| Crystal | Space group | System | Functional | Result | measured |
|---|---|---|---|---|---|
| In2 N5 Sc2 Y1 | R-3m, rhombohedral | (0001) in-plane biaxial strain of -1.5% | MACE-MPA-0 (machine-learned potential) | mean atomic volume 12.5 A^3/atom | - |
| TiWAl2 | Pmmm | - | PBEsol | D(E) averaged from about 0.2 eV below to about 0.2 eV above EF 0.519 states/eV per atom; mean Fermi velocity ⟨vF⟩ 4.113 10⁵ m/s | - |
| Al2 Mo1 Nb1 Ni4 | P4/mmm, tetragonal | - | LAK | D(E) averaged from about 0.2 eV below to about 0.2 eV above EF 0.505 states/eV per atom | - |
| Ag1 Co1 Fe1 Pb1 | F-43m, cubic | - | PBE | magnetic moment per atom 1.08 μ_B/atom | - |
| Ta1 W3 | Pm-3n, cubic | (110) in-plane biaxial strain of +1% | PET-OMAD-S (machine-learned potential) | strain-induced change in total energy 4.240 meV atom⁻¹; average of the two in-plane principal stresses (tension taken as positive) 4.038 GPa | - |
| La1 O6 Ru1 Sr2 | R-3, rhombohedral | - | PBE | conduction-band effective mass 0.83 m₀ | - |
| C6 Si5 Sn1 | P3m1, trigonal | - | LDA | calculated electronic band gap 0.75 eV | - |
| Ag1 O4 Re1 | I41/a, tetragonal | (100) in-plane biaxial strain of +2.4% | PBEsol | mean atomic volume 13.8 A^3/atom | unstrained Ag1 O4 Re1 (I41/a): volume = 14.18 Å³/atom (297 K, diffraction) |